DFT results

orthorhombic ZrAl4 (Cmmm) by r²SCAN → atomic volume 16.9 Å3/atom
cubic Laves phase YRh2 by GGA-PBE → atomic volume 17.9 Å3/atom [lab value: volume 17.49 Å³/atom (diffraction)]
trigonal Sc2CF2 (P-3m1) by r²SCAN → atomic volume 12.6 Å3/atom
tetragonal TiCoGa5 (P4/nmm) by r²SCAN → atomic volume 15.1 Å3/atom
Ti2Ta2Hg2C3 (P-3m1) by r2SCAN+rVV10 → atomic volume 13.7 Å3/atom
rhombohedral CaTm2HfS6 (R3) by r²SCAN → atomic volume 23.7 Å3/atom
BaRh2 (P6/mmm) by GGA-PBE → atomic volume 25.9 Å3/atom
TbCuSb2 (P4/nmm) by r²SCAN → atomic volume 22.9 Å3/atom [lab value: volume 22.33 Å³/atom (diffraction)]
cryolite-type sodium aluminum hexahydride by r²SCAN → atomic volume 11.2 Å3/atom [lab value: volume 10.59 Å³/atom (diffraction)]
hexagonal URuAl (P-62m) by GGA-PBE → atomic volume 18.3 Å3/atom
orthorhombic Rb2Yb5Si12 (Immm) by r2SCAN+rVV10 → atomic volume 21.0 Å3/atom
CaScGa2 (Pmmn) by GGA-PBE → atomic volume 22.9 Å3/atom
monoclinic BaIn2O4 (P21/m) by r²SCAN → atomic volume 16.4 Å3/atom [lab value: BaIn2O4 (P21/c): volume 14.68 Å³/atom (diffraction)]
tetragonal ZnBeTe2 (P-4m2) by r2SCAN+rVV10 → atomic volume 25.2 Å3/atom
Te2Br (P4/nmm) by r2SCAN+rVV10 → atomic volume 34.2 Å3/atom [lab value: Te2Br (Pnma): volume 31.98 Å³/atom (diffraction)]
α-scandium oxyhydroxide by r²SCAN → atomic volume 9.9 Å3/atom
hexagonal TbNi3B2 (P6/mmm) by r²SCAN → atomic volume 11.1 Å3/atom
2H β-gallium selenide by HSE06+D3 → atomic volume 23.7 Å3/atom [lab value: volume 24.24 Å³/atom (diffraction)]
tetragonal CeCo2Ge2 (I4/mmm), spin-unpolarized by r²SCAN → atomic volume 16.0 Å3/atom
orthorhombic InOBr (indium oxybromide) (Pmmn) by HSE06+D3 → atomic volume 20.7 Å3/atom
orthorhombic NbOCl2F (Cmc21) by r2SCAN+rVV10 → atomic volume 21.4 Å3/atom
monoclinic BaSr4O5 (C2/m) by r²SCAN → atomic volume 18.0 Å3/atom
Cs3BiV2O8 (P-3m1) by BEEF-vdW → atomic volume 20.9 Å3/atom
Ba2Pt2Al (Immm) by GGA-PBE → atomic volume 26.9 Å3/atom
trigonal Ge(SO4)2 (germanium(IV) sulfate) (P-3) by r2SCAN+D4 → atomic volume 11.6 Å3/atom
orthorhombic LaAg2 (Imma) by r2SCAN+rVV10 → atomic volume 23.8 Å3/atom
trigonal SrZrTeO6 (P312) by r2SCAN+rVV10 → atomic volume 14.7 Å3/atom
tetragonal Pr2Co2Si2Cl (P-4m2) by r²SCAN → atomic volume 20.7 Å3/atom
monoclinic Pd5As (C2/m) by r²SCAN → atomic volume 15.1 Å3/atom [lab value: Pd5As (C2): volume 14.81 Å³/atom (diffraction)]
monoclinic BiBr3 (bismuth bromide) (C2/m) by HSE06+D3 → atomic volume 34.2 Å3/atom [lab value: volume 36.37 Å³/atom (diffraction)]
cubic Th3SnB (Pm-3m) by r2SCAN+rVV10 → atomic volume 27.5 Å3/atom
rhombohedral AgSb2Te4 (R3m) by r2SCAN+rVV10 → atomic volume 29.4 Å3/atom